Calculated properties

| formula | space group | case | theory | remark | result | observed |
|---|---|---|---|---|---|---|
| 3R-WS2 | R3m | +1.2% uniaxial strain along [11-20] | GFN1-xTB (tight binding) | doubtful: it relaxed to a cell whose proportions differ from the given one's by over 8% | mean atomic volume 17.1 Å^3/atom | unstrained WS2 (R3m): volume = 17.74 Å³/atom (diffraction) |
| Cs2PbSe4Zn2 | C2/m | - | DFT (PBEsol) | - | E_form -0.85 eV per atom | - |